DFT results

At the PET-MAD-S 1.6 (machine-learned potential) level, ferroelectric LiNbO3 (R3c) shows a V/N of 10.5 A^3/atom. Experimentally, it has a volume of 10.55 Å³/atom (diffraction).
According to LDA, a nanosheet of Sc4SeTe5 (Cm) (1-layer slab) has a calculated energy band gap of 0.41 eV.
According to MACE-MPA-0+D3(BJ) (machine-learned potential), HfGeSn2O8 (I-4m2) has a V/N of 12.6 A^3/atom.
According to PBE, antifluorite Be2B (Fm-3m) has a calculated energy band gap of 0.00 eV.
According to PW91, Mg substituting for Ti (site 3 of 3) in Ti6GaAlC2 (P4/mmm) (16.7% Mg) has a density of electronic states g(E) within roughly 0.4 eV on either side of the Fermi level of 0.683 states/eV per atom.
At the PBE level, Zn substituting for Ga (site 4 of 4) in InGa4AlSb6 (P3m1) (1 in 12) shows a lattice parameter a of 4.444 Å, a c-axis length of 21.78 Å, a mean distance between the dopant and its 4 nearest neighbours of 2.673 Å and a relative change in volume per atom of -0.402 %.
At the r2SCAN level, the (1 0 0) surface plane of KAuS (potassium gold sulfide) (Cmcm) (d_slab = 6.3 Å) shows an average nearest-neighbour interatomic distance of 2.598 Å, a slab thickness between the outermost nuclei of 3.419 Å and a minimum interatomic distance of 2.327 Å.
At the PET-OMAD-S+D3(BJ) (machine-learned potential) level, Zn2SSe (P3m1) shows a V/N of 20.1 A^3/atom.
At the LDA level, the (11-20) surface of CdZnSe2 (P3m1) (8.3 Å film) shows a conduction band minimum below the vacuum level of 4.12 eV.
According to PBE, cerium incorporated on the silicon sublattice (Ce_{Si}) (site 2 of 5) in Si5GeN8 (Cc) (substitution level 1/10) has a calculated largest energy gap near the Fermi level of 1.482 eV and a calculated electronic gap between occupied and empty levels of 1.482 eV.
At the PBE level, the (0 1 0) surface plane of TiSi (titanium silicide) (Cmmm) (d_slab = 8.1 Å) shows a density of electronic states g(E) within roughly 0.2 eV on either side of the Fermi level of 0.805 states/eV per atom.
According to SCAN, the (11-20) surface plane of Al2GaAs3 (aluminum gallium arsenide) (P3m1) (d_slab = 6.0 Å) has a conduction band minimum below the vacuum level of 5.03 eV.
At the r2SCAN level, the neutral selenium vacancy (V_{Se}) (next to 1 Ga and 2 In) in a sheet of InGaSe2 (indium gallium selenide) (48 atoms per supercell) (remark: doubtful) shows a conduction band minimum below the vacuum level of 3.78 eV.
According to vdW-DF-cx, the (0 0 1) surface plane of scheelite-type ZrGeO4 (d_slab = 5.3 Å) has an IP of 7.26 eV.
At the r2SCAN level, the (0 0 1) surface plane of SnF2 (tin fluoride) (P4_12_12) (d_slab = 10.6 Å) (remark: doubtful: it includes the strain energy of another functional's geometry) shows a specific surface energy of 0.15 J m⁻².
At the PBE+D3 level, the (0 0 1) surface plane of Hg2P3Cl (C2/c) (d_slab = 7.5 Å) (remark: doubtful: the gap is so narrow that the bands may be crossed or inverted) shows a calculated energy band gap of 0.05 eV.
According to PBE, the neutral oxygen vacancy (V_{O}) (next to 1 Mg and 3 Zn) in MgZnO2 (magnesium zinc oxide) (R3m) (28-atom cell, μ_i = μ_i(pure element)) (remark: doubtful: it includes the strain energy of another functional's geometry) has a ΔE_f of 4.19 eV.
According to PBEsol, the (1 0 0) surface plane of NbTiGe2Si2 (C2) (d_slab = 4.3 Å) has a density of electronic states g(E) within roughly 0.2 eV on either side of the Fermi level of 0.498 states/eV per atom.
According to PBEsol, ZrMoN2 (P-6m2) has a formation energy of -1.11 eV per atom.
According to PBEsol, the (1 1 0) surface plane of IrMn intermetallic (P4/mmm) (d_slab = 9.2 Å) (remark: doubtful: it includes the strain energy of another functional's geometry) has a specific surface energy of 2.96 J m⁻².
At the PBEsol level, the neutral silicon vacancy (V_{Si}) in ε-FeSi (supercell size: 32 atoms, chemical potential limit: Si-rich) (remark: doubtful) shows a ΔE_f of 3.37 eV.
According to r2SCAN, the neutral selenium vacancy (V_{Se}) in Cd3SeTe2 (C2) (24 atoms per supercell) has a density of electronic states g(E) within roughly 0.4 eV on either side of the Fermi level of 0.009 states/eV per atom.
According to HSE06, fluorine at a substitutional site (F_{C}) in a sheet of C (substitution level 1/32) (remark: doubtful) has a net μ_spin per cell of 0.000 μ_B and a highest spin moment of any atom of 0.000 μ_B.
According to r2SCAN, the (0 1 0) surface plane of TlTaS3 (thallium tantalum sulfide) (Pnma) (d_slab = 6.9 Å) has an IP of 6.27 eV.
According to r2SCAN, the (0001) surface plane of low quartz (SiO2) (d_slab = 9.1 Å) has a specific surface energy of 2.58 J m⁻². Experimentally, SiO2 (quartz, P3121) has a mean surface energy of 0.78 J/m² (powder).
According to HSE06, the neutral indium vacancy (V_{In}) in InGa3Se4 (indium gallium selenide) (P3m1) (32-atom supercell at -1% (0001) epitaxial strain) (remark: doubtful: the step to a band edge, which was taken from another method's bands, may not hold here) has a calculated electronic gap between occupied and empty levels of 0.000 eV.
At the PBEsol level, a neutral Al vacancy in a sheet of AlN (32-atom cell) shows a net μ_spin per cell of 3 μ_B and a highest spin moment of any atom of 0.577 μ_B.
According to PBE, the (10-11) surface plane of Y2TeO6 (R-3) (d_slab = 4.9 Å) has a conduction band minimum below the vacuum level of 2.93 eV.
At the r2SCAN level, neutral antisite selenium on the sulfur sublattice (Se_{S}) (site 3 of 3) in Pb6S5Se (P2/m) (24-atom cell, μ_i = μ_i(pure element)) shows a ΔE_f of 0.00 eV.
At the PBEsol level, Cs3Rb3Au2Ge8 (cesium rubidium gold germanide) (Pmm2) shows an electron effective mass of 0.55 m₀.
According to PBEsol, arsenic incorporated on the tellurium sublattice (As_{Te}) (next to 3 Bi) in Bi3SbSe2Te4 (Cm) (x_As = 12.5%) has a calculated largest energy gap near the Fermi level of 0.221 eV and a calculated electronic gap between occupied and empty levels of 0.000 eV.
According to r2SCAN, Nb6BiSb (Pm-3) has a polycrystalline shear wave velocity of 2.821 km s⁻¹ and a Debye temperature (elastic) of 353.1 K.